Calculations on PbSnSSe (Amm2) with r²SCAN yield a length of lattice vector a of 4.271 Å, a b of 4.228 Å, a unit-cell parameter c of 11.99 Å, a mass density of 6.700 g/cm^3, an average distance from each atom to its closest neighbor of 2.693 Å and a shortest Pb–neighbor distance in the first coordination shell of 2.729 Å.
With HSE06@PBE, we obtain for Na2Li2OTe (R-3m) a calculated band gap Eg of 1.3 eV.
With rev-vdW-DF2, we obtain for SnSi3C2Ge2 (Pmm2) a D(E) averaged from about 0.2 eV below to about 0.2 eV above EF of 0.213 states/eV per atom.
Calculations on BaMnPbBi (Imm2) (+3.6% uniaxial strain along [001]) with PBE yield a length of lattice vector a of 4.504 Å, a b of 4.602 Å, a unit-cell parameter c of 25.79 Å, a mass density of 7.561 g/cm^3, an average distance from each atom to its closest neighbor of 3.128 Å and a shortest Ba–neighbor distance in the first coordination shell of 3.574 Å.
With PBEsol, we obtain for Cu4Zn4AsP3 (P-43m) (+1.5% biaxial strain in the (001) plane) a calculated band gap Eg of 0.0 eV.
Calculations on InGa4AlSb6 (P3m1) with SevenNet-l3i5 (machine-learned potential) yield a minimum optical phonon frequency ω_min at the Γ point (imaginary modes negative) of 22.60 cm-1.
With LDA, we obtain for GeTiO4 (Cmmm) a calculated band gap Eg of 1.2 eV.
Calculations on IrCoSi4 (R-3m) (external pressure of 16 GPa) with PBE yield a D(E) averaged from about 0.4 eV below to about 0.4 eV above EF of 0.310 states/eV per atom.
With PBEsol, we obtain for Hf3SnO8 (Cmmm) (remark: doubtful) a mh* (harmonic average over directions) of 0.849 m0.
Calculations on CaFeO2 (P4/mmm) (on the lattice of CaCuO2) with PBE yield a D(E) averaged from about 0.2 eV below to about 0.2 eV above EF of 0.459 states/eV per atom, a mean magnitude of the group velocity on the Fermi surface of 3.642 10⁵ m/s, a spin polarization ratio near the Fermi energy of -59.20 % and a highest spin magnetic moment among all atomic sites of 2.672 Bohr magnetons.
With r²SCAN, we obtain for Sn2C3Si3 (Cm) a ⟨d⟩ from the C site to its 4 NNs of 1.997 Å.
With PET-OMAD-S (machine-learned potential), we obtain for tetragonal cesium superoxide (I4/mmm) (external pressure of 0.5 GPa) a V/N of 22 Å3/atom. In the lab, CsO2 (I4/mmm) at ambient pressure shows a volume of 24.55 Å³/atom (diffraction).
With PBE+D3(BJ), we obtain for chalcopyrite silver aluminum selenide (I-42d) (remark: without LO-TO splitting) an ω_max(Γ) of 362 cm-1.
With r²SCAN, we obtain for LiPt7 (Fm-3m) (remark: doubtful: it includes the strain energy of another functional's geometry) an E_f of -0.3 eV per atom.
Calculations on Zn3S2Se (Cc) (uniaxial [100] strain of -0.8%) with LDA yield a V/N of 19 Å3/atom.
Calculations on ordered Zr1.5Ti0.5N (Pm) with PBEsol yield an E_f of -1.4 eV per atom.
With HSE06@PBE, we obtain for Cs3AuS (P63/mmc) a calculated minimum direct band gap of 2.722 eV.
With MACE-MPA-0 (machine-learned potential), we obtain for Li2TaNbO6 (C2) (ε_biax = -1.5% in the (001) plane) a V/N of 12 Å3/atom.
Calculations on HgS (mercury sulfide) (P63mc) with revTPSS yield a calculated band gap Eg of 0.0 eV. In the lab, HgS (α (cinnabar, hexagonal), P3121) shows a band gap of 2.0 eV.
With PBE, we obtain for Ni3Sn2Bi2 (Cm) (at 9 GPa) a D(E) averaged from about 0.2 eV below to about 0.2 eV above EF of 0.392 states/eV per atom.
With SevenNet-0 (machine-learned potential), we obtain for ZrSi3O8 (C2) a V/N of 19 Å3/atom.
With PBE, we obtain for ScAl5N6 (R32) a V/N of 11 Å3/atom.
Calculations on ScZn2Te3H (P-6m2) (cell parameters taken from ScZn2Te3F) with HSE06 yield a calculated band gap Eg of 0.0 eV.
Calculations on K2Au2GeSe4 (Fddd) with PBE yield a minimum optical phonon frequency ω_min at the Γ point (imaginary modes negative) of 18.15 cm-1, a mean electronic dielectric constant ε∞ of 6.135 and a long-wavelength refractive index n∞ averaged over polarisation directions of 2.477.
Calculations on Lu6ZnGeC2 (P4/mmm) (cell parameters taken from Lu6ZnSnC2) with PBEsol yield a D(E) averaged from about 0.2 eV below to about 0.2 eV above EF of 0.406 states/eV per atom.
With PBE, we obtain for ordered AlAs0.75Sb0.25 (Amm2) an electron effective mass of 0.11 m0.
With PBEsol, we obtain for AlAsO4 (I-4) a bulk modulus of 22 GPa. Measurements on AlAsO4 (trigonal, P3121) find a bulk modulus of 36 GPa.
Calculations on GaAlSb2 (P-4m2) with vdW-DF-cx (remark: doubtful: it includes the strain energy of another functional's geometry) yield an E − E(Cm) of -6.93 meV per atom.
With r²SCAN, we obtain for NiSe (nickel selenide) (P42/mmc) (uniaxial [001] strain of -1.5%) a mean strain normal to the load axis of 0.674 %.
With GLLB-SC, we obtain for cubic barium titanate (Pm-3m) a calculated band gap Eg of 3.7 eV. When BaTiO3 (Pm-3m) is measured, the band gap is 3.41 eV (thermal gap from high-temperature equilibrium conductivity (above 600 C), conductivity minimum vs PO2).
With PBE, we obtain for TaTiC2 (P-6m2) an E_f of -0.6 eV per atom.
With PBE0@PBE, we obtain for K3Cl2Br (I4/mmm) a calculated band gap Eg of 6.8 eV.